Task: estimate the DFT (PBEsol) result for hcp nickel (space group No. 194).
Answer: atomic volume 10 Å³ per atom
In the lab, Ni (Fm-3m) shows a volume of 10.94 Å³/atom (293 K, diffraction).

Task: estimate the DFT (PBEsol) result for PbSi3CGe3 (space group No. 38) ((010) biaxial strain, ε = +2.25%).
Answer: near-Fermi-level density of states (DOS, window half-width ≈ 0.2 eV) 0.291 states/eV per atom, strain energy 4.107 meV/atom and average in-plane stress (σ_xx + σ_yy)/2 (tensile > 0) 1.621 GPa

Q: What does DFT (PBEsol) give for Rb2PbCl6 (rubidium hexachloroplumbate) (space group No. 164) (cell parameters taken from Cs2PbCl6)?
A: The calculated bandgap energy is 1.3 eV.

Task: estimate the SevenNet-0 (machine-learned potential) result for NbVAl (space group Imma) (remark: doubtful: it relaxed to a cell whose proportions differ from the given one's by over 8%).
Answer: highest zone-center phonon frequency of the computed cell 394.0 1/cm